Calculated properties

Calculations on zircon-type HfO4Si (under biaxial strain of +1% in the (110) plane) with SevenNet-l3i5 (machine-learned potential) yield a lowest optical phonon at the zone centre (negative if imaginary) of 133.2 cm⁻¹.

With DFT (r2SCAN), we obtain for RuCoAl [Cmcm] (-1.6% biaxial strain in the (001) plane) (remark: without LO-TO splitting) a top optical phonon of 415 cm-1.

Calculations on BiGaO3 [R3c] (on the lattice of BiAlO3) with hybrid DFT (HSE06) yield a calculated smallest direct gap of 4.307 eV.

With PBEsol+SOC, we obtain for Ge4SSeTe2 [R-3m, rhombohedral] (remark: doubtful: the gap is so narrow that the bands may be crossed or inverted) a calculated smallest direct gap of 0.129 eV.

With DFT (r2SCAN), we obtain for AuPt [P4/mmm, tetragonal] (periodic 3/3 multilayer) a resistivity times mean free path, ρλ (along c) of 11.93 10⁻¹⁶ Ω m².

Calculations on Ta2Ti3Zn [Cmmm, orthorhombic] with hybrid DFT (HSE06) (remark: doubtful: the cells may differ in a second way, such as a distortion that only some of them made, so their differences needn't come from the stated change) yield a density of states within about 0.2 eV of the Fermi level of 0.854 states/eV per atom.

With PBE0, we obtain for wurtzite BeO (under biaxial strain of +1.5% in the (11-20) plane) a calculated band gap of 10.0 eV. In the lab, unstrained BeO (wurtzite, P63mc) shows a band gap of 10.6 eV.

With Stillinger-Weber (force field), we obtain for Cd3Hg2Te5 [R3m, rhombohedral] an elastic constant C44 of 15.81 GPa, a Poisson's ratio (Hill average) of 0.318, a longitudinal speed of sound in a polycrystal of 3.125 km/s, a transverse speed of sound in a polycrystal of 1.613 km/s and an elastic Debye temperature of 166.2 K.

With SCAN+rVV10, we obtain for Li2O3Zr [Cmmm, orthorhombic] a volume of 11 Å³/atom.

Calculations on CaCd2Sr [Fm-3m, cubic] (lattice parameters set to SrCaAg2 values) with DFT (r2SCAN) (remark: without LO-TO splitting) yield a top optical phonon of 174 cm-1.

With PET-OMat-S (machine-learned potential), we obtain for GeNZr2 [P6_3/mmc, hexagonal] an energy of formation of -1.2 eV/atom.

Calculations on Ba3OSn [Imma, orthorhombic] with MACE-MPA-0 (machine-learned potential) yield a volume of 33 Å³/atom. Experiment gives Ba3OSn (Pm-3m) a volume of 32.34 Å³/atom (diffraction).

Calculations on La4O12Ti3 [R-3, rhombohedral] (under biaxial strain of +0.75% in the (0001) plane) with DFT (r2SCAN) (remark: without LO-TO splitting) yield a top optical phonon of 743 cm-1.

Calculations on Mg2Hg3OTe4 [R3m] with DFT (r2SCAN) yield a lowest optical phonon at the zone centre (negative if imaginary) of -147.8 cm⁻¹.

Calculations on AgGaTe2 [P3m1, trigonal] with DFT (LDA) (remark: doubtful: it includes the strain energy of another functional's geometry) yield an energy of formation of 0.1 eV/atom. In experiments on AgGaTe2 (I-42d), the formation enthalpy is -140.2 kJ/mol.

Calculations on Mg5Se8Sn3 [R-3m, rhombohedral] with hybrid DFT (HSE06) yield a mean electron mass of 0.21 m_e.